Computed values

At the r2SCAN level, tetragonal ordered Mg0.25Zn2.75Pt (P4/mmm, #123) shows a density of 11.21 g cm⁻³, a decomposition energy (negative if stable) of 5 meV per atom, a cohesive energy of the solid of 3.00 eV/atom and an electronic density of states at the Fermi level N(EF) of 0.20 per eV per atom.
At the HSE06 level, monoclinic Co8OsO4(SO4)7 (Pm, #6) (remark: the magnetic order is undecided) shows a largest local moment of 2.63 μB, a μ_0M_s of 0.21 T and an energy advantage of parallel spin alignment over the best alternative arrangement of -3 meV per magnetic atom.
According to r2SCAN, orthorhombic CaLa2Co (Pnma, #62) has a formation energy per atom of 0.05 eV/atom.
According to HSE06, trigonal Ni5Ta4O15 (P-3, #147) has a formation energy per atom of -2.33 eV/atom.
At the r²SCAN+U level, the (1 0 0) surface of cubic Mn2Sc3AlO8 (P4332, #212) shows a surface formation energy of 1.29 J m⁻².
According to r2SCAN, TiTaW2C4 (P-3m1) has a formation energy per atom of -0.42 eV/atom.
At the r2SCAN level, YCo4Si (P-6m2) shows an atomic volume of 13.8 A^3/atom.
According to r²SCAN+rVV10, tetragonal Ba4AgSc2O7Br2 (I4mm, #107) has a bulk modulus K of 72 GPa.
According to r²SCAN+rVV10, the (1 1 0) surface of monoclinic Ag2HgSnTeS3 (Cm, #8) has a surface formation energy of 0.41 J m⁻².
At the r²SCAN+U level, Sr16BeCr7W8O48 (C2) shows a largest local moment of 2.33 μB, a μ_0M_s of 0.17 T and an energy advantage of parallel spin alignment over the best alternative arrangement of -25 meV per magnetic atom.
According to r2SCAN, cubic Th3ZrO8 (Pm-3m, #221) has an atomic volume of 13.7 A^3/atom.
According to HSE06, Ca3TeSe2 (Immm) has a calculated energy gap of 2.50 eV.
At the r²SCAN+rVV10 level, the (100) surface of Cu3TiTe4 (P-43m) shows an E_vac − EF of 4.92 eV.
At the r2SCAN level, Ti5NbN4 (Pmmm) shows a bulk modulus K of 223 GPa.
At the r²SCAN+rVV10 level, orthorhombic RbHgF3 (Pnma, #62) shows a density of 6.35 g cm⁻³, a decomposition energy (negative if stable) of -16 meV per atom and a cohesive energy of the solid of 3.05 eV/atom.
According to r²SCAN+rVV10, K2CuVSe4 (Fddd) has an atomic volume of 26.7 A^3/atom. In experiments on it, the volume is 27.39 Å³/atom (293 K, diffraction).